Calculated properties

- Ti$_4$Fe$_2$Sr$_2$O$_{13}$ (C2/m, #12): r²SCAN largest local spin magnetic moment μ$_{spin}$ 4.070 μ_B
- CdVBr$_4$ (C2/m, #12), spins parallel: GAM largest local spin magnetic moment μ$_{spin}$ 2.748 μ_B
- PtVS$_4$ (Cm, #8), spins up-up-down: DFT-LDA largest local spin magnetic moment μ$_{spin}$ 0.276 μ_B, energy with respect to the calculation started from parallel spins 7.655 meV per V atom
- VCsAs$_2$O$_7$ (C2, #5), +4.5% biaxial strain in the (010) plane, other dimensions held: vdW-DF-cx largest local spin magnetic moment μ$_{spin}$ 1.822 μ_B
- C$_6$H$_{15}$Cl$_3$CuN$_2$O (Pna2$_1$, #33), at 1 GPa: B1WC largest local spin magnetic moment μ$_{spin}$ 0.626 μ_B
- Al$_4$Ir$_3$Co$_2$ (Pmmm, #47), spins 120° spiral: DFT-LDA largest local spin magnetic moment μ$_{spin}$ 1.582 μ_B
- BaLuCuFeO5 (P4mm), +1.5% uniaxial strain along [110]: HSE (remark: not the ground state) largest local spin magnetic moment μ$_{spin}$ 4.139 μ_B
- CrLiTe$_2$ (P-3m1, #164): TASK largest local spin magnetic moment μ$_{spin}$ 3.266 μ_B; vs lab value: ordered moment 2.36 μB (for Cr, 4 K, neutron powder diffraction)